According to SevenNet-l3i5 (machine-learned potential), GeBi2Se2Te2 (R-3m, No. 166) (remark: doubtful: it relaxed to a cell whose proportions differ from the given one's by over 8%) has a volume per atom of 30.0 Å^3/atom.
According to DFT (PBE), EuGe2-type calcium disilicide has a D_calc of 2.471 g/cm³, a mean nearest-neighbour distance of 2.613 angstrom, an a-axis lattice constant of 3.891 angstrom, a lattice parameter c of 4.933 angstrom and an average distance from the Ca site to its 6 nearest neighbors of 3.035 angstrom. Experiment gives it a = 3.85, c = 5.2 Å (diffraction). Experiment gives CaSi2 (hexagonal, R-3m) a density of 2.456 g/cm³.
At the DFT (PBE) level, W3Mo (P2/m, No. 10) shows a volume per atom of 16.1 Å^3/atom.
According to DFT (PBE), cubic cadmium(II) telluride (remark: without LO-TO splitting) has a highest phonon wavenumber at q = 0 (without LO–TO splitting) of 131 cm^-1. As measured, it has a highest zone-centre phonon of 141 cm⁻¹ (Raman scattering).
According to MACE-MPA-0 (machine-learned potential), Sc2AlN3 (P-3m1, No. 164) (ordered, space group P-3m1, 17% unlike pairs) has a heat of formation of -1.66 eV atom⁻¹.
At the DFT (PBEsol) level, GeSi2O6 (C222, No. 21) (at 3 GPa) shows an a-axis lattice constant of 5.134 angstrom, a lattice parameter b of 8.951 angstrom, a lattice parameter c of 5.674 angstrom, a D_calc of 2.863 g/cm³, a mean nearest-neighbour distance of 1.632 angstrom and a shortest Si–neighbor distance in the first coordination shell of 1.614 angstrom.
At the DFT (PBEsol) level, MgSnH3 (Cmcm, No. 63) (at 8 GPa) shows an a-axis lattice constant of 3.707 angstrom, a lattice parameter b of 11.89 angstrom, a lattice parameter c of 4.686 angstrom, a D_calc of 4.697 g/cm³, a mean nearest-neighbour distance of 1.963 angstrom and a shortest Sn–neighbor distance in the first coordination shell of 2.159 angstrom.
At the DFT (PBEsol) level, NbWMoSi6 (Fmm2, No. 42) (under biaxial strain of +1.6% in the (001) plane) shows an a-axis lattice constant of 4.624 angstrom, a lattice parameter b of 8.058 angstrom, a lattice parameter c of 13.58 angstrom, a D_calc of 7.106 g/cm³, a mean nearest-neighbour distance of 2.615 angstrom and a shortest Si–neighbor distance in the first coordination shell of 2.603 angstrom.